First-principles data

## MoZrSe2Te2 in #8, -1% [001] uniaxial strain
PBE+D3(BJ) results
lattice constant a: 14.46 Å
lattice constant b: 3.215 Å
lattice constant c: 6.274 Å
density: 6.997 g/cm³
mean distance to the nearest neighbour: 2.651 Å
shortest distance from Se to its first shell of neighbours: 2.526 Å

## Fe9CaSi2 in #141
DFT-PBE results
lattice constant a: 9.981 Å
lattice constant c: 6.266 Å

## GaInAsSb in C2/m, at 6 GPa
DFT-PBEsol results
lattice constant a: 5.812 Å
lattice constant b: 5.497 Å
lattice constant c: 5.906 Å
density: 7.615 g/cm³
mean distance to the nearest neighbour: 2.748 Å
shortest distance from Ga to its first shell of neighbours: 2.748 Å

## marcasite RuP2, under 12 GPa
DFT-PBEsol results
lattice constant a: 5.043 Å
lattice constant b: 5.792 Å
lattice constant c: 2.797 Å
density: 6.626 g/cm³
mean distance to the nearest neighbour: 2.234 Å
shortest distance from Ru to its first shell of neighbours: 2.299 Å
experiment: RuP2 (Pnnm): a = 5.117, b = 5.891, c = 2.871 Å (diffraction, on the paper's own axes); RuP2 (loellingite, Pnnm) at ambient pressure: density 6.256 g/cm³ (298 K)

## Ta2NbN3 in P-62m
DFT-PBEsol results
lattice constant a: 5.187 Å
lattice constant c: 5.793 Å
density: 12.22 g/cm³
mean distance to the nearest neighbour: 2.075 Å
shortest distance from Ta to its first shell of neighbours: 2.034 Å
longest distance from Ta to its first shell of neighbours: 2.151 Å

## orthorhombic GeS, under biaxial strain of +1.2% in the (100) plane
rev-vdW-DF2 results
lattice constant a: 10.51 Å
lattice constant b: 3.729 Å
lattice constant c: 4.329 Å
density: 4.097 g/cm³
mean distance to the nearest neighbour: 2.458 Å
shortest distance from Ge to its first shell of neighbours: 2.458 Å
experiment: GeS (Pnma): a = 10.481, b = 3.646, c = 4.299 Å (diffraction, on the paper's own axes); unstrained GeS (orthorhombic, Pnma): density 4.24 g/cm³ (single crystal, calculated from X-ray cell)

## Fe7Pt8Ni in Cmmm, at 16 GPa
DFT-PBEsol results
lattice constant a: 10.54 Å
lattice constant b: 14.48 Å
lattice constant c: 2.635 Å
density: 16.60 g/cm³
mean distance to the nearest neighbour: 2.594 Å
shortest distance from Pt to its first shell of neighbours: 2.591 Å

## SnSiO4 in C2
DFT-PBE results
lattice constant a: 5.309 Å
lattice constant b: 9.411 Å
lattice constant c: 8.997 Å
density: 3.115 g/cm³
mean distance to the nearest neighbour: 1.708 Å
β of the conventional cell: 90.85 °

## OsTl2Cl3Br3 in #42, under biaxial strain of +3.6% in the (001) plane
DFT-PBEsol results
lattice constant a: 9.952 Å
lattice constant b: 10.42 Å
lattice constant c: 9.499 Å
density: 6.374 g/cm³
mean distance to the nearest neighbour: 2.613 Å
shortest distance from Os to its first shell of neighbours: 2.314 Å

## HfAl2SrO6 in #123
DFT-r2SCAN results
lattice constant a: 3.674 Å
lattice constant c: 7.353 Å
density: 6.959 g/cm³
mean distance to the nearest neighbour: 1.971 Å

## Sr2SeSO2 in #9, under biaxial strain of +1% in the (001) plane
DFT-PBEsol results
lattice constant a: 15.23 Å
lattice constant b: 8.341 Å
lattice constant c: 9.736 Å
density: 4.166 g/cm³
mean distance to the nearest neighbour: 2.021 Å
shortest distance from S to its first shell of neighbours: 1.707 Å

## MnAs in #194
DFT-PBEsol results
lattice constant a: 3.582 Å
lattice constant c: 5.363 Å
density: 7.237 g/cm³
mean distance to the nearest neighbour: 2.465 Å
experiment: a = 3.72 Å (hP4), density 6.18 g/cm³

## GeBi2Te4, 2D form
DFT-PBE results
lattice constant a: 4.346 Å
mean distance to the nearest neighbour: 3.040 Å
height between the outermost atoms: 11.33 Å

## Mo2WTa in #10
DFT-PBE results
lattice constant a: 2.785 Å
lattice constant b: 4.502 Å
lattice constant c: 5.315 Å
density: 14.08 g/cm³
mean distance to the nearest neighbour: 2.759 Å
β of the conventional cell: 99.91 °

## CrB4 in #58
DFT-r2SCAN results
lattice constant a: 4.711 Å
lattice constant b: 5.452 Å
lattice constant c: 2.848 Å
density: 4.324 g/cm³
mean distance to the nearest neighbour: 1.788 Å
experiment: a = 4.747, b = 5.48, c = 2.868 Å (single crystal, single-crystal X-ray diffraction, on the paper's own axes), density 4.25 g/cm³ (theoretical density)

## Mo2WNbS8 in #156, +0.75% [1-100] uniaxial strain
PBE+D3(BJ) results
lattice constant a: 3.203 Å
lattice constant c: 23.99 Å
density: 5.676 g/cm³
mean distance to the nearest neighbour: 2.417 Å
shortest distance from Nb to its first shell of neighbours: 2.441 Å
longest distance from Nb to its first shell of neighbours: 2.447 Å